DFT-PBEsol predicts that Li2ThBi2 (space group P-3m1, #164) (remark: doubtful) has a static dielectric constant of 27. DFT (r2SCAN) predicts that Cd3HgSSe3 (space group Pm, #6) has a conduction-band effective mass of 0.07 m_0. Measurements on USbTe (P4/nmm) find an ordered moment of 1.93 μB (tetragonal P4/nmm, single crystal, for U, magnetization). DFT-PBEsol gives USbTe (space group P4/nmm, #129) a spin polarization near the Fermi level of 89.80 % and a highest spin moment of any atom of 2.312 Bohr magnetons. MS1 predicts that Cu4Hg2SiGeS8 (space group Amm2, #38) (remark: doubtful: it includes the strain energy of another functional's geometry) has a formation energy from the elements of -0.3 eV atom⁻¹. hybrid DFT (HSE06) predicts that Y2NbVO8 (space group I-4m2, #119) ((110) biaxial strain, ε = +1%) has an average volume per atom of 14 Å^3/atom. hybrid DFT (HSE06) predicts that RuPt2Ni2Ga5 (space group P4mm) (at 4 GPa) has a DOS within ~0.2 eV of EF of 0.244 states/eV per atom. DFT (r2SCAN) gives Y3GaO6 (space group Cmc21, #36) a conduction-band effective mass of 0.48 m_0. DFT (r2SCAN) gives ZrTiN2 (space group P3m1) an average volume per atom of 11 Å^3/atom. PBEsol+DMFT gives CuGeOS (space group P4/nmm) a largest long-lived d-shell local moment in the paramagnetic state of 0.019 Bohr magnetons, a max. d-shell μ_inst of 0.481 Bohr magnetons and a quasiparticle mass renormalization of 1.018. HSE06@PBE gives a two-dimensional (2D) nanosheet of SnGeS3 an ionization energy of 6.2 eV. DFT (LDA) gives BaPbNCl (space group Pmm2, #25) (under an applied pressure of 6 GPa) a DOS within ~0.2 eV of EF of 0.229 states/eV per atom and an average vF of 4.751 10⁵ m/s. PBEsol+SOC gives ordered Mg0.5Cd0.5O (space group P4/nmm, #129) a conduction-band effective mass of 0.22 m_0. DFT (r2SCAN) predicts that Ta6WMo5 (space group Immm, #71) has an average volume per atom of 17 Å^3/atom. DFT-PBEsol predicts that LiNaTa2S6 (space group Amm2, #38) has a theoretical minimum direct energy gap of 1.512 eV. PET-OMat-S (machine-learned potential) gives YAgAl (space group P-62m, #189) a min. optical phonon freq. at Γ (imag. as negative) of 87.64 cm-1. DFT-PBEsol predicts that ordered Sn0.75Ge0.25O2 (space group Immm, #71) ((001) biaxial strain, ε = -1.6%) has a median energy of optical excitations of 8.889 eV, an energy difference ΔE with respect to the unstrained lattice of 11.27 meV atom⁻¹ and a direction-averaged in-plane stress σip (positive for tension) of -9.694 GPa. DFT (r2SCAN) predicts that Fe5In2Si (space group Fmmm, #69) (cell parameters taken from Fe5Al2Si) has a theoretical bandgap energy of 0.0 eV. DD-r2SCANH gives MgRh2S4 (space group Fd-3m, #227) a theoretical minimum direct energy gap of 1.828 eV. hybrid DFT (HSE06) gives CuGaTi2O6 (space group R3, #146) a theoretical bandgap energy of 2.1 eV. DFT (r2SCAN) predicts that Cu2CoSe3 (space group Pmmn, #59) has a DOS within ~0.4 eV of EF of 0.561 states/eV per atom. DFT (LDA) predicts that XeF2 (space group I4/mmm, #139) (under an applied pressure of 8 GPa) has an average volume per atom of 15 Å^3/atom. DFT-PBEsol gives Sc2O (space group P-3m1, #164) a C13 of 62.32 GPa, a C33 of 209.4 GPa, a C44 of 22.47 GPa, a Poisson's ratio (Hill) of 0.318, a polycrystalline longitudinal sound velocity of 6.662 km s⁻¹ and a polycrystalline transverse sound velocity of 3.445 km s⁻¹. hybrid DFT (HSE06) predicts that SrHg4Ge3 (space group P4/mmm) (remark: without LO-TO splitting) has a highest optical phonon frequency at Γ of 221 cm-1. SG4 gives Ta3Mn2Ag (space group P4/mmm, #123) a theoretical bandgap energy of 0.0 eV. DFT-PBEsol predicts that Co2Ni9As (space group P4/mmm) (-2.4% biaxial strain in the (001) plane) has a DOS within ~0.4 eV of EF of 1.258 states/eV per atom, a spin polarization near the Fermi level of -56.98 %, a highest spin moment of any atom of 1.687 Bohr magnetons, an energy difference ΔE with respect to the unstrained lattice of 12.45 meV atom⁻¹ and a direction-averaged in-plane stress σip (positive for tension) of -8.235 GPa. PET-OMAD-S (machine-learned potential) gives Ca2Ta2O7 (space group Fd-3m, #227) (+0.5% strain applied along the [110] axis) an energy difference ΔE with respect to the unstrained lattice of 0.241 meV atom⁻¹ and a σ (uniaxial, tension positive) of 1.214 GPa. DFT-PBEsol gives LaNiRuIn2 (space group P4/nmm, #129) a DOS within ~0.2 eV of EF of 0.531 states/eV per atom. DFT-PBEsol predicts that FeSi-type RuSi has an average volume per atom of 13 Å^3/atom. SCAN gives CaZrPb2O6 (space group F-43m, #216) a conduction-band effective mass of 0.35 m_0. PBEsol+DMFT gives Co3Fe (space group Pmmn, #59) a largest long-lived d-shell local moment in the paramagnetic state of 1.446 Bohr magnetons, a max. d-shell μ_inst of 2.242 Bohr magnetons and a quasiparticle mass renormalization of 2.233. r2SCAN+rVV10 gives AuAg2S2 (space group I4/mmm, #139) a theoretical bandgap energy of 0.0 eV. DFT (r2SCAN) predicts that Zn2PbAs3 (space group Cm, #8) has an average volume per atom of 25 Å^3/atom.